Computed values

r2SCAN meta-GGA gives an isolated sheet of orthorhombic GeSe (4-layer) an electron affinity of 3.70 eV. In the lab, GeSe (Pnma) shows an electron affinity of 4.27 eV (ionisation energy less the band gap). DFT (PBE) gives ferroelectric orthorhombic HfO₂ (1 0 0) (7.8 Å thick) an electron affinity of 3.07 eV. Experiment gives HfO2 (phase not stated) an electron affinity of 2.5 eV. HSE06@PBE gives an isolated sheet of BiSbSeTe₂ in R3m, no. 160 (3-layer) (remark: doubtful) an electron affinity of 4.53 eV. PBEsol+D3(BJ) predicts that In₂GaP₃ (1 0 0) in I4̄m2, no. 119 (4.0 Å thick) has an electron affinity of 3.64 eV.